compound & space group & theory & volume [Å³/atom] & observed \\
\hline
rutile WO2 & P4_2/mnm, no. 136 & r²SCAN & 11.0 & WO2 (P21/c): volume = 11.09 Å³/atom (diffraction) \\
Si2CGe & P3m1, no. 156 & PBEsol & 15.1 & - \\
CdZnO2 & Cmmm, no. 65 & LDA & 14.2 & - \\
AuPb4 & Ccce & PBEsol & 28.2 & - \\
MgZn3O4 & Cm & rigid-ion Morse (force field) & 11.7 & - \\
Na4Br3Cl & Pm-3m & MACE-MPA-0 (machine-learned potential) & 26.6 & - \\
InGa2AlSb2As2 & Cm, no. 8 & PBE & 28.3 & - \\
In2AlGaAsSb3 & Amm2, no. 38 & PBE+D3(BJ) & 30.6 & - \\
Nb2CN & P4/mmm, no. 123 & r²SCAN & 11.0 & - \\
Pd8PI & P-4, no. 81 & MACE-MPA-0 (machine-learned potential) & 16.6 & - \\
fcc Ga & - & PET-OMat-S (machine-learned potential) & 18.9 & Ga (Cmcm): volume = 18.68 Å³/atom (257 K, diffraction) \\
Ce2Al2GeSi & Imm2, no. 44 & PET-OMat-S (machine-learned potential) & 21.8 & - \\
CdSnSb2 & R3m, no. 160 & PBE & 36.3 & - \\
CoAuSi2 & Pmn2_1, no. 31 & SevenNet-l3i5 (machine-learned potential) & 14.8 & - \\
spinel MnTi2O4 & - & MACE-MPA-0 (machine-learned potential) & 11.6 & - \\
TiTaRu2 & P4/mmm, no. 123 & PET-MAD-S 1.6 (machine-learned potential) & 15.3 & - \\